Computed values

crystal  symmetry  experiment  functional  remark  net moment [μB/atom]
D019 GaMn₃  -  saturation moment per atom 0.015 μB (Ni3Sn type (D0_19), 0 K, from saturation magnetization)  DFT (r2SCAN)  -  1.0
MgHgCd2Se4  I-42m  -  r2SCAN+rVV10  -  0.0
Fe₂Ge₂Nd  I4/mmm  saturation moment per atom 0.64 μB (in a saturating field, along c, 2 K, SQUID magnetisation at 55 kOe)  DFT (r2SCAN)  4f moments left out  1.1
Br₆KNa₂Y  R3  -  r2SCAN+rVV10  -  0.0
BGeLiO₄  I4̄  -  DFT (r2SCAN)  -  0.0
pentatitanium trisilicide  P6₃/mcm  -  DFT (r2SCAN)  -  0.0
cadmium diarsenide  I4₁22  -  r2SCAN+rVV10  -  0.0
Ca₃O₇Sn₂  Cmc2₁  -  r2SCANh  -  0.0
AgCd₂InS₄  Cm  -  r2SCAN+rVV10  -  0.0
Ga₄HoTi₂  I4/mmm  -  DFT (r2SCAN)  4f moments left out  0.0
rock salt lanthanum antimonide  Fm3̄m  -  DFT (PBEsol)  -  0.0
Ag₅Al₇Pr  Imm2  -  DFT (r2SCAN)  4f moments left out  0.0
GeMn₆N₂Zn  P4/mmm  -  DFT (r2SCAN)  -  0.0
SiN2  Pa-3  -  r2SCAN+rVV10  -  0.0
ordered GeSe₀.₈S₀.₂  R3m  -  r2SCAN+rVV10  -  0.0
β-Na2S2  P63/mmc  -  r2SCAN+rVV10  -  0.0
NaYO2  C2/c  -  hybrid DFT (HSE06)  -  0.0
pyrochlore Dy₂O₇V₂  -  -  DFT (r2SCAN)  4f moments left out  0.2
As₄Si₂Sr₃  C2/c  -  r2SCAN+rVV10  -  0.0
GeLuRh  Pnma  -  r2SCAN+rVV10  -  0.0
Ca₂F₂O₂  C2/m  -  r2SCAN+rVV10  -  0.0
AlCsS₂  C2/c  -  DFT (r2SCAN)  -  0.0
Zn4Se3S  P-43m  -  hybrid DFT (HSE06)  -  0.0
HfMoSb₄  Cm  -  hybrid DFT (HSE06)  -  0.0
CFe₂Pr₂Si₂  C2/m  -  DFT (r2SCAN)  4f moments left out  0.0
ZrCuSn  Pnma  -  DFT (r2SCAN)  -  0.0
F₆PbZn₂  P3̄1m  -  DFT (r2SCAN)  -  0.0
AsPrTe  Pnma  -  hybrid DFT (HSE06)  4f moments left out  0.0
magnetoplumbite-type barium ferrite  -  saturation moment per atom 0.625 μB (M-type hexaferrite, magnetoplumbite)  r2SCAN+U  -  0.6
MnNi₄Y  F4̄3m  -  DFT (r2SCAN)  -  0.9
AlFO₃Sr₂  P4/nmm  -  DFT (r2SCAN)  -  0.0
CaO₄Rh₂  Pnma  -  r2SCAN+rVV10  -  0.0